compound  symmetry  case  method  remark  result
tetragonal As4CdIn2Sn  I-42m  (103)-oriented surface  r2SCAN  -  surface energy σ 0.6 J/m2
orthorhombic ordered Hg0.25Zn0.75Se  Pmn21  -  r²SCAN+rVV10  -  r2SCAN-BTE phonon thermal conductivity at 300 K, maximised over all directions 2.83 W/mK
Mg5CuAu6  Immm  -  Meep, on r²SCAN  -  WGP extinction ratio at λ = 193 nm 8.4 dB; wire grid polariser transmission at 193 nm 21 %
Li2GeS3  Cmc21  -  HSE06  -  calculated minimum direct band gap 3.77 eV
monoclinic BiO5RbSr2  P21/c  -  r²SCAN+rVV10  with a line 80% as strong at 351 cm⁻¹  strongest IR peak position 271 cm^-1
ScCr(BO3)2  R-3  (01-12) surface  r2SCAN  -  surface energy σ 1.3 J/m2
orthorhombic AuOZr3  Cmcm  -  r2SCAN  -  density 9.24 g/cm³; signed distance to the hull of all other phases (positive above) -11 meV per atom; cohesive energy per atom 6.12 eV atom⁻¹; DOS(E_F) 0.65 per eV per atom
tetragonal In8IrLi2  P4/mmm  -  r²SCAN, with independent particles  -  imaginary part of the film's refractive index at 193 nm 1.84; thin-film refractive index (n) at λ = 193 nm 0.66
MgCd3Se4  I-42m  -  r²SCAN+rVV10  -  magnetic moment per atom 0.0 Bohr magnetons per atom
anti-CdI2-type Ti2O  P-3m1  pH: 7  a Pourbaix diagram (r²SCAN, with tabulated energies of ions and oxides)  -  thermodynamic driving force for aqueous decomposition at pH 7 and a potential of 1.23 V 4.32 eV atom⁻¹; mole fraction of constituent elements other than O and H leached or evolved as gas at 1.23 V, pH 7 0.00 %; Pilling–Bedworth ratio for the O-containing solids formed at pH 7 and 1.23 V 1.7
Ag2BeSnTe4  I-4  -  HSE06  -  calculated bandgap energy 1.1 eV
trigonal Nd2O2Se (neodymium oxyselenide)  P-3m1  temperature: 300, mass of: Se, mass: 32.1  Boltzmann equation in the hybrid HSE06, with Se's mass set to 32.1  -  average lattice thermal conductivity at 300 K from the Boltzmann transport equation (HSE06, mass of one element changed) 12.29 W/mK; largest eigenvalue of the κ_l tensor at 300 K (Peierls–Boltzmann equation, HSE06, mass of one species rescaled) 13.47 W/mK; lattice thermal conductivity along the least conductive direction at 300 K (BTE, HSE06, atomic mass of one element changed) 9.94 W/mK; phonon thermal conductivity anisotropy (highest/lowest direction) at 300 K from the Boltzmann equation in HSE06, with mass substitution on one element 1.35; average isotopically pure lattice thermal conductivity at 300 K (BTE, HSE06, atomic mass of one element changed) 12.64 W/mK; mean frequency-normalised phonon broadening at 300 K from HSE06 Boltzmann transport with one element's atomic mass artificially changed 1.40 %
LuNiO3  Pnma  -  r2SCAN  -  ΔH_f -2.5 eV atom⁻¹
Hf4N3  R-3m  spin-orbit: if heavy  the Boltzmann equation for a metal (on r²SCAN's electron-phonon coupling, with PBEsol's spin-orbit correction)  -  resistivity due to electron-phonon scattering at 300 K 35.98 μΩ·cm; minimum over directions of the phonon-limited resistivity ρ at 300 K (r2SCAN, with SOC correction if any) 28.17 μΩ·cm; ρ_max/ρ_min over directions (r2SCAN, SOC-corrected where applicable) 1.48; electron MFP at 300 K (r²SCAN, incl. SOC correction if any) 4.6 nm; Drude relaxation time at 300 K (r2SCAN, with any spin-orbit correction) 7.8 fs; r2SCAN square-wire resistivity ρ (w = 8 nm, T = 300 K, any SOC correction included) 44.4 μΩ·cm
monoclinic O6PbTi2  C2/m  -  r2SCAN  -  BTE-calculated LTC along the a axis at 300 K using r2SCAN 4.91 W/mK; lattice thermal conductivity along the b axis at 300 K (BTE, r2SCAN) 7.17 W/mK; c-axis lattice thermal conductivity at 300 K from the Boltzmann transport equation with r2SCAN 5.17 W/mK; phonon mean free path at 50% cumulative lattice thermal conductivity at 300 K (BTE, r2SCAN) 21.9 nm; lattice contribution to the thermal conductivity at 300 K (directional average, single isotope per element, r2SCAN + BTE) 5.72 W/mK; four-phonon scattering fraction for heat-carrying modes at 300 K from the Boltzmann transport equation with r2SCAN 6.1 %
betaI-lithium cobalt orthosilicate  -  -  r²SCAN+U  -  highest longitudinal piezoelectric charge constant 8.2 pC/N; maximum longitudinal piezoelectric stress coefficient 0.90 C m⁻²; largest transverse piezoelectric stress coefficient e31,f of a film clamped in plane 0.72 C m⁻²; hydrostatic piezoelectric coefficient d_h 0.9 pC/N; lowest eigenvalue of the piezoelectric strain tensor d_3jk (field along polar axis 3) -4.1 pC/N; highest piezoelectric charge constant in shear 10.6 pC/N